Computed values

According to DFT (PBEsol), CaPbSn2O6 (Amm2) has a calculated widest DOS gap near the Fermi level EF of 1.726 eV and a calculated E_gap (HOMO-LUMO) of 1.726 eV.
According to hybrid DFT (HSE06), a magnesium dopant on a zinc site in stannite Cu2ZnGeTe4 (1 in 4) (remark: doubtful) has a calculated widest DOS gap near the Fermi level EF of 0.474 eV.
At the r2SCAN+D3(BJ) level, the neutral gallium vacancy (site 3 of 3) in Ga3BAs4 (No. 1) (32-atom cell) shows a calculated widest DOS gap near the Fermi level EF of 0.463 eV and a calculated E_gap (HOMO-LUMO) of 0.000 eV.
At the HISS level, a vanadium dopant on an aluminum site in Al2O3 (No. 60) (1 in 16) shows a calculated widest DOS gap near the Fermi level EF of 4.923 eV, a calculated E_gap (HOMO-LUMO) of 4.923 eV, a net spin magnetisation per cell of 2 μ_B and a maximum spin magnetic moment on a single atom of 1.629 μ_B. As measured, undoped Al2O3 (R-3c) has a band gap of 8.8 eV.
At the HSE06+D3(BJ) level, the neutral zirconium vacancy (next to 3 S and 3 Se) in Zr2Sn3S5Se5 (No. 156) (45-atom cell) shows a calculated widest DOS gap near the Fermi level EF of 1.081 eV and a calculated E_gap (HOMO-LUMO) of 1.081 eV.
According to hybrid DFT (HSE06), the neutral oxygen vacancy (site 5 of 5) in MgCdZn3O5 (No. 8) (30-atom cell) has a calculated widest DOS gap near the Fermi level EF of 2.817 eV and a calculated E_gap (HOMO-LUMO) of 2.817 eV.
According to DD-r2SCANH, a sulfur dopant on a phosphorus site (next to 1 Al and 3 In) in InAl3P2As2 (No. 156) (1 in 18) has a calculated widest DOS gap near the Fermi level EF of 2.026 eV and a maximum spin magnetic moment on a single atom of 0.056 μ_B.
According to hybrid DFT (HSE06), the neutral oxygen vacancy (next to 1 Mn and 2 Pd) in MnPdO4 (No. 12) (36-atom cell) (remark: not the ground state) has a calculated widest DOS gap near the Fermi level EF of 1.413 eV, a calculated E_gap (HOMO-LUMO) of 1.413 eV, a net spin magnetisation per cell of 18 μ_B and a maximum spin magnetic moment on a single atom of 2.894 μ_B.